First-principles data

HSE06 predicts that tin hafnium oxide (SnHfO3) (#160) (-4.5% biaxial strain in the (0001) plane) has a theoretical smallest direct gap of 3.688 eV. HISS gives magnesium cadmium mercury telluride (MgCd2Hg2Te5) (#119) a theoretical smallest direct gap of 1.348 eV. GW (G₀W₀@PBEsol) predicts that barium magnesium selenide (BaMgSe2) (#63) has a theoretical smallest direct gap of 3.297 eV. HSE06 predicts that ordered Mg0.5Hg0.5S (#122) has a theoretical smallest direct gap of 2.286 eV and a hole mass (harmonic mean over directions) of 0.609 m_e. DD-r²SCANH predicts that Cs2TeCl4I2 (#87) has a theoretical smallest direct gap of 3.378 eV. vdW-DF2 predicts that indium yttrium telluride (InYTe2) (#160) (on the lattice of InBiTe2) has a theoretical smallest direct gap of 1.456 eV. GGA-PBEsol predicts that Fr2RbH3 (I4/mmm) (-1% biaxial strain in the (100) plane) has a theoretical smallest direct gap of 1.857 eV. DD-RSH-CAM gives TiSnO4 (Cmmm) a theoretical smallest direct gap of 4.622 eV. GGA-PBEsol gives Sr4Se2BrCl3 (#8) a theoretical smallest direct gap of 3.393 eV. DSH predicts that zincblende magnesium telluride (+0.8% uniaxial strain along [001]) has a theoretical smallest direct gap of 3.691 eV. Experimentally, unstrained MgTe (F-43m) has a band gap of 3.5 eV (quoted in the Experimental column of Table 1). LC-ωPBE gives Ca4P2IBr (#10) a theoretical smallest direct gap of 6.965 eV. GW (G₀W₀@r²SCAN) predicts that barium strontium calcium fluoride (BaSrCaF6) (#44) has a theoretical smallest direct gap of 10.08 eV. GGA-PBEsol predicts that MgCd2S2Se (#119) (+2.4% biaxial strain in the (001) plane, other dimensions held) has a theoretical smallest direct gap of 1.217 eV. HSE06 gives YScO3 (yttrium scandate) (#11) (on the lattice of LaScO3) a theoretical smallest direct gap of 4.943 eV. CAM-B3LYP gives the Ru-Ga compound RuGa2 (#70) a theoretical smallest direct gap of 3.612 eV. HSEsol predicts that yttrium gallium telluride (YGaTe2) (#38) has a theoretical smallest direct gap of 0.544 eV. SCAN gives ordered Mg0.25Zn0.75S (#215) (-4.5% biaxial strain in the (001) plane, other dimensions held) a theoretical smallest direct gap of 3.319 eV. In experiments on Mg0.25Zn0.75S (alloy, P63mc), the band gap is 3.95 eV (film, 300 K, optical transmission). sX-LDA gives hexagonal lanthanum oxide (#164) a theoretical smallest direct gap of 5.105 eV. Experiment gives La2O3 (C-form, Ia-3) an optical gap of 5.6 eV (film, onset of strong absorption, UV absorption edge). GFN1-xTB (tight binding) gives ordered Sn0.125Si0.875 (#115) (+1% biaxial strain in the (001) plane, other dimensions held) a theoretical smallest direct gap of 0.427 eV. r²SCAN+D3(BJ) gives In2Si4O11 (#2) a theoretical smallest direct gap of 2.899 eV. PBE0-1/3 gives LiThNSe (#166) (+4.5% shear strain between [11-20] and [1-100]) a theoretical smallest direct gap of 4.147 eV, an energy relative to the unstrained cell of 5.568 meV/atom and a shear stress of 2.097 GPa. HSE06 gives ZnS (zinc sulfide) (#160) (on the lattice of ZnSe) a theoretical smallest direct gap of 2.713 eV. In experiments on unstrained ZnS (sphalerite, F-43m), the band gap is 3.6 eV. ωB97X gives magnesium cadmium zinc telluride (Mg2CdZn3Te6) (#156) (+0.8% biaxial strain in the (0001) plane) a theoretical smallest direct gap of 6.161 eV. HSE06 predicts that indium gallium aluminum nitride (InGaAl3N5) (#160) has a theoretical smallest direct gap of 2.258 eV.